Simulation summary

BaCaZr2O6 (P4/mmm), on the lattice of SrCaZr2O6
functional: PBE
calculated smallest direct gap: 3.562 eV

GeSb<sub>2</sub>Se<sub>2</sub>Te<sub>2</sub>, 2D sheet
functional: WC
calculated smallest direct gap: 0.594 eV

NaLaHfTiO<sub>6</sub> (F-43m)
functional: HSE06
calculated smallest direct gap: 3.946 eV

8H-zinc sulfide (P6<sub>3</sub>mc), +0.75% [0001] uniaxial strain
functional: HSE06@PBE
calculated smallest direct gap: 3.138 eV
lab value: unstrained ZnS (8H, P63mc): band gap = 3.83 eV

SrH2 (Fm-3m)
functional: GW (G0W0 from PBEsol)
calculated smallest direct gap: 4.846 eV

Se (P3121), -1% uniaxial strain along [0001]
functional: PBE+D3
calculated smallest direct gap: 0.828 eV
lab value: unstrained Se (P3221): smallest direct gap = 1.95 eV (at an unstated temperature)

Ba2HfPbO6 (P4/mmm)
functional: SCAN
calculated smallest direct gap: 1.208 eV

ordered In<sub>0.25</sub>Al<sub>0.75</sub>N (P3m1)
functional: GW (G0W0 from PBEsol)
calculated smallest direct gap: 2.599 eV